Task: estimate the HSE result for Al2O9Y4 (#14).
Answer: computed lowest direct bandgap 6.08 eV and computed band gap including spin-orbit coupling 6.03 eV

Task: estimate the HSE result for S5Sn2Tl2 (#15).
Answer: computed lowest direct bandgap 2.19 eV and computed band gap including spin-orbit coupling 2.10 eV
In experiments on S5Sn2Tl2 (C2/c), the band gap is 1.17 eV.

Q: What does HSE give for zinc-blende BePo?
A: The computed lowest direct bandgap is 2.53 eV and the computed band gap including spin-orbit coupling is 1.37 eV.

Task: estimate the HSE result for Cu3Se2TaTe2 (#35).
Answer: computed lowest direct bandgap 2.38 eV

Task: estimate the HSE result for delafossite CuScO2 (R-3m).
Answer: computed lowest direct bandgap 3.65 eV
Measurements on it find an optical gap of 3.88 eV (3-layer polytype, powder, UV-vis absorption spectra).

Q: What does HSE give for SiSe (Cmc21)?
A: The computed lowest direct bandgap is 1.14 eV and the computed band gap including spin-orbit coupling is 1.01 eV.

Task: estimate the HSE result for Pb2SSe (#166).
Answer: computed lowest direct bandgap 0.76 eV
In the lab, PbS0.5Se0.5 (alloy, Fm-3m) shows a band gap of 0.33 eV (300 K).

Q: What does HSE give for Mn2O8V3 (#173)?
A: The computed lowest direct bandgap is 2.34 eV, the theoretical density is 4.50 g/cm3 and the energy relative to competing phases is 43 meV/atom.

Q: What does HSE give for Ba2Cu2O3 (#12)?
A: The computed lowest direct bandgap is 3.63 eV.

Q: What does HSE give for CaF4Sr (#36)?
A: The computed lowest direct bandgap is 8.12 eV and the computed band gap including spin-orbit coupling is 8.12 eV.

Task: estimate the r2SCAN+U result for FeK2O4 (#62).
Answer: computed lowest direct bandgap 2.14 eV

Q: What does HSE give for CuBe2GaSe4 (I-4)?
A: The computed lowest direct bandgap is 2.49 eV.